Comparing methods with experiment: lattice constant c

tetragonal BiOCl (P4/nmm): calculated: LDA 7.169 Å; HSE 7.933 Å; GGA-PBE 8.156 Å; PBE0 7.909 Å; r²SCAN 7.581 Å | experiment: 7.38 Å (bismoclite, X-ray diffraction); 7.354 Å (bismoclite); 7.347 Å (tetragonal)
Fe3Pt (I4/mmm): calculated: GGA-PBEsol 14.84 Å | experiment: 6.34 Å (tetragonal)
LaSeF (P63/mmc): calculated: r²SCAN 8.239 Å; GGA-PBEsol 8.123 Å | experiment: 8.188 Å
RbFeMo2O8 (P-3m1): calculated: HSE 7.702 Å; PBE0 7.7 Å; r²SCAN 7.458 Å; r2SCAN+D4 7.369 Å; GGA-PBE 7.791 Å | experiment: 7.48 Å
ilmenite MgSnO3: calculated: HSE 14.1 Å; GGA-PBEsol 14.1 Å; GGA-PBE 14.28 Å; r²SCAN 14.09 Å; LDA 13.94 Å | experiment: 14.09 Å (ilmenite, X-ray diffraction)
defect chalcopyrite CdGa2S4 (I-4): calculated: LDA 10.11 Å; r2SCAN+rVV10 10.14 Å; HSE 10.28 Å; r²SCAN 10.2 Å; r2SCANh 10.19 Å | experiment: 10.08 Å (thiogallate)
HfReSi (P-62m): calculated: r²SCAN 3.38 Å | experiment: 3.389 Å (X-ray powder diffraction)
tetragonal BiOI (P4/nmm): calculated: r²SCAN 9.611 Å; LDA 9.001 Å; GGA-PBEsol 9.312 Å; rVV10 9.274 Å; PBE0 10.07 Å | experiment: 9.128 Å (tetragonal); 9.21 Å (powder, 295 K, X-ray diffraction); 9.14 Å (PbFCl type); 9.129 Å (PbFCl type)
U2Fe2Sn (P4/mbm): calculated: GGA-PBEsol 3.314 Å; r²SCAN 3.324 Å | experiment: 3.446 Å (diffraction)
MgLa2Cu2 (P4/mbm): calculated: r²SCAN 3.872 Å; GGA-PBE 3.955 Å | experiment: 3.963 Å (X-ray diffraction)
α-ZnCl2: calculated: GGA-PBEsol 10.01 Å; GGA-PBE 10.07 Å; r²SCAN 10.23 Å; PBE+D3(BJ) 10.34 Å | experiment: 10.35 Å (α); 10.33 Å (α)
ZnBr2 (I41/acd): calculated: vdW-DF2 22.68 Å; HSE06+D3 21.71 Å; LDA 21.45 Å; r²SCAN 21.56 Å; GGA-PBEsol 21.23 Å | experiment: 21.773 Å (diffraction); 21.8 Å